Computed values

When monoclinic cadmium metavanadate in C2/m, #12 is calculated with DD-RSH-CAM, the calculated band gap is 5.61 eV. We ran DFT (PBEsol) on Fr2TlIn3Cl6 in Amm2 and found that its hole eff. mass (directional harmonic avg.) is 0.640 m_e. When orthorhombic Au₂GeSSe₂ in Cmc2₁, #36 is calculated with r2SCAN meta-GGA, the calculated smallest valence-to-conduction band gap at the same k-point is 1.284 eV. When half-Heusler TiPtGe (ε = +2% along [001], all other strain components zero) is calculated with r2SCAN meta-GGA, the strain energy per atom is 4.538 meV/atom and the axial stress under uniaxial loading (tensile positive) is 4.303 GPa. We ran PET-OMAD-S (machine-learned potential) on tetragonal NaGaSnS₄ (sodium gallium tin sulfide) in I-4, #82 and found that its softest optical mode frequency at q = 0 (negative if unstable) is 70.88 cm-1. When Sn3GeSi10 in R3m is calculated with MACE-MPA-0 (machine-learned potential), the elastic stiffness coefficient c44 is 29.11 GPa, the ν (Hill average) is 0.307, the theoretical Vickers hardness (H_v, empirical model) is 4.962 GPa, the longitudinal wave velocity of the polycrystalline aggregate is 5.757 km/s, the transverse wave speed c_T in a polycrystalline solid is 3.037 km/s and the θ_D from elastic constants is 352.3 K. When trigonal Al₃As₂Sb in P3m1, #156 is calculated with MS2, the ΔE_f is -0.43 eV per atom. When tetragonal Pt-Cu-Al compound Pt₂CuAl₄ in P4/mmm, #123 is calculated with MS2, the density of states within about 0.2 eV of the Fermi energy is 0.290 states/eV per atom. We ran AM05 on rhombohedral La-Pd-Au compound LaPdAu₂ in R3m, #160 and found that its ΔE_f is -0.59 eV per atom. We ran DFT-LDA on Sn4Pb in I4/m (remark: doubtful) and found that its density of states within about 0.2 eV of the Fermi energy is 0.500 states/eV per atom. Experimentally, Sn3PO4F3 (R3) has an optical gap of 4.31 eV (at room temperature, by diffuse reflectance, on a powder). When Sn3PO4F3 in P1 (on the lattice of Ge3PO4F3) is calculated with HSE06 hybrid DFT, the calculated smallest valence-to-conduction band gap at the same k-point is 4.685 eV. When tetragonal KMgAgTe₂ (potassium magnesium silver telluride) in I-4m2, #119 is calculated with HSE06 hybrid DFT, the cell length a is 4.519 Å, the unit-cell parameter c is 15.38 Å, the volumetric mass density is 4.510 g/cc, the mean NN distance is 3.050 Å and the average distance from K to its 8 nearest neighbors is 3.822 Å.